Computed values

Compound	Symmetry	Case	expt.	Theory	Remark	Result
rhodium nickel indium boride Rh₂NiInB	P4/mmm	-	-	MACE-MPA-0 (machine-learned potential)	-	cell volume per atom 13 A^3/atom
KVOBr3Cl	P1	+1.5% biaxial strain in the (001) plane	-	PBEsol	-	calculated band gap E_g 0.8 eV
sodium hafnium sulfide NaHfS₂	R-3m	-	-	HSE06	-	K_0 66 GPa
CsBe2BO3F2	R32	-	optical gap 8.23 eV (UV absorption edge)	LDA	-	calculated lowest direct bandgap 5.849 eV
tantalum niobium vanadium nitride Ta₄NbVN₆	P-6	-	-	HSE06	-	DOS near E_F (about ±0.4 eV) 0.104 states/eV per atom
AlGa3O4F4	P3m1	-	-	vdW-DF3-opt2	-	hole conductivity effective mass (directional harmonic mean) 2.356 m_e
titanium aluminum tantalum carbide TiAlTa₂C₄	P2/m	-	-	PBEsol	-	K_0 283 GPa
titanium zinc carbide Ti₃ZnC	P6₃/mmc	-	-	HSE06	-	calculated band gap E_g 0.0 eV
magnesium tungsten silicide MgW₂Si₂	P4/mbm	-	-	PET-OMat-S (machine-learned potential)	without LO-TO splitting	ω_max(Γ) 505 cm⁻¹
CsYTeSe	R3m	lattice fixed to that of CsAcTeSe	-	HSE06	-	calculated lowest direct bandgap 2.847 eV
strontium zinc phosphide SrZn₂P₂	I4/mmm	-	-	MACE-MPA-0 (machine-learned potential)	-	C44 1.05 GPa; Poisson's ratio from the Hill-averaged bulk and shear moduli 0.400
lithium palladium antimonide Li₂PdSb	F-43m	-	-	LDA	-	cell volume per atom 15 A^3/atom
lanthanum yttriate (LaYO₃)	R-3	-	-	PBEsol	-	E_form -3.6 eV atom⁻¹
Li2Hg2PSb	R3m	-	-	r²SCAN	-	DOS near E_F (about ±0.2 eV) 0.065 states/eV per atom
Ag2Cu3Ge	R-3m	-	-	SG4	-	cell volume per atom 14 A^3/atom
titanium tungsten vanadium carbide TiWVC₃	P3m1	ε_biax = +1% in the (10-10) plane	-	rev-vdW-DF2	-	calculated band gap E_g 0.0 eV
In₄TeSe₂S	Pm	-	-	rVV10	without LO-TO splitting	ω_max(Γ) 259 cm⁻¹
MgBeZn2S4	R3m	-	-	PBEsol	-	lowest ω_opt(Γ) (< 0 if imaginary) 52.01 cm⁻¹; orientationally averaged electronic relative permittivity ε_r,∞ 5.375; lattice thermal conductivity perpendicular to the c axis at 300 K 14.04 W m-1 K-1; zero-frequency electronic refractive index (directional average) 2.318; birefringence Δn (n_e − n_o) -0.009
TiBC	P6₃/mmc	-	-	TASK	-	DOS near E_F (about ±0.2 eV) 0.463 states/eV per atom
Mg₂CdZnSe₂S₂	Amm2	-	-	r2SCAN+D3(BJ)-ATM	doubtful: it includes the strain energy of another functional's geometry	energy of mixing ΔE_mix (reference states: Mg₂CdZnSe₄ and Mg₂CdZnS₄, both in space group Amm2) 7.868 meV per atom
intermetallic ZrRhNiIn	F-43m	-	-	HSE06	-	C44 70.46 GPa; Poisson's ratio from the Hill-averaged bulk and shear moduli 0.404; speed of sound (longitudinal, polycrystalline) 4.737 km s⁻¹; polycrystalline shear wave velocity 1.900 km s⁻¹; θ_D from elastic constants 253.0 K
BeCuAgGeS4	I-4	-	-	MACE-MPA-0 (machine-learned potential)	-	lowest ω_opt(Γ) (< 0 if imaginary) 64.44 cm⁻¹
zirconium tantalum niobium germanide Zr₂TaNbGe₂	Immm	ε_biax = +3% in the (001) plane	-	PET-OMat-S (machine-learned potential)	-	E(ε) − E(0) 27.96 meV per atom; average in-plane stress (tensile positive) 7.433 GPa
intermetallic TiNiCuAl	F-43m	ε_biax = -1% in the (001) plane	-	HSE06	-	cell volume per atom 13 A^3/atom